First-principles data

Formula	Symmetry	Case	Theory	Result	experimental value
Ta2NbCN2	P-6m2	-	GGA-PBEsol	elastic constant C33 839.4 GPa; elastic constant C44 194.2 GPa; Drude plasma energy (mean over directions) 3.963 eV; Drude plasma energy (in the basal plane) 4.619 eV; Drude plasma energy (along c) 2.108 eV; resistivity times mean free path, ρλ (mean over directions) 13.79 10⁻¹⁶ Ω m²	-
wurtzite boron phosphide	-	-	LDA	elastic constant C33 478.8 GPa; elastic constant C44 137.3 GPa; Poisson's ratio (Hill average) 0.136; Vickers hardness (empirical estimate) 25.42 GPa; longitudinal speed of sound in a polycrystal 11.45 km/s; transverse speed of sound in a polycrystal 7.431 km/s	BP (F-43m): Poisson's ratio 0.19, Knoop hardness 3200 kgf/mm², or 31.38 GPa (100 g load)
omega-titanium	-	at 3 gigapascals	GGA-PBEsol	elastic constant C33 277.3 GPa; elastic constant C44 57.76 GPa; Poisson's ratio (Hill average) 0.282; longitudinal speed of sound in a polycrystal 6.629 km/s; transverse speed of sound in a polycrystal 3.652 km/s; elastic Debye temperature 480.9 K	Ti (P6/mmm) at ambient pressure: C33 228.4 GPa (300 K, measured polycrystal stiffness), C44 70.5 GPa (300 K, measured polycrystal stiffness); Ti (P63/mmc) at ambient pressure: Poisson's ratio 0.34 (>99% pure), longitudinal speed of sound 6.1 km/s (isotropic); Ti (phase not stated) at ambient pressure: transverse speed of sound 3125 m/s (polycrystal, 293 K, isotropic, unbounded solid); Ti (α, P63/mmc) at ambient pressure: Debye temperature 420 K (calorimetric)
ilmenite-type magnesium metagermanate	-	-	GGA-PBEsol	elastic constant C33 291.7 GPa; elastic constant C44 85.62 GPa; Poisson's ratio (Hill average) 0.264; longitudinal speed of sound in a polycrystal 7.947 km/s; transverse speed of sound in a polycrystal 4.502 km/s; elastic Debye temperature 697.0 K	longitudinal speed of sound 7.97 km/s (ilmenite structure, polycrystal), transverse speed of sound 4.21 km/s (ilmenite structure, polycrystal)